Calculated properties

Calculations on Ba$_{2}$LaIrO$_{6}$ (space group C2/m, monoclinic) with PBEsol yield a net moment of 0.20 μB/atom.

Calculations on monoclinic Li₂UTe₃ (space group C2/m, monoclinic) with HSE12 yield a net moment of 0.33 μB/atom.

Calculations on Eu$_{2}$Pd$_{2}$Ag (space group C2/c, monoclinic) with r2SCAN yield a net moment of 2.84 μB/atom.

Calculations on Hf$_{4}$CrCN$_{4}$ (space group I4mm, tetragonal) with LAK yield a net moment of 0.31 μB/atom.

Calculations on epsilon-cobalt (space group P4$_{1}$32, cubic) (-4.5% equibiaxial strain in (110)) with HSE06 yield a net moment of 1.88 μB/atom. Experiment gives unstrained Co (P63/mmc) a saturation moment per atom of 1.71 μB.

Calculations on Rb$_{2}$MnBr$_{4}$ (space group Fmmm, orthorhombic) (ε_[001] = +2%, uniaxial) with r2SCAN yield a net moment of 0.00 μB/atom.

Calculations on VMnFe$_{4}$ (space group F$\bar{4}$3m, cubic) with optB88-vdW (remark: doubtful) yield a net moment of 1.73 μB/atom.

Calculations on CoNi3Cu2 (space group P3m1) (+1.2% uniaxial strain along [11-20]) with r2SCAN yield a net moment of 0.61 μB/atom.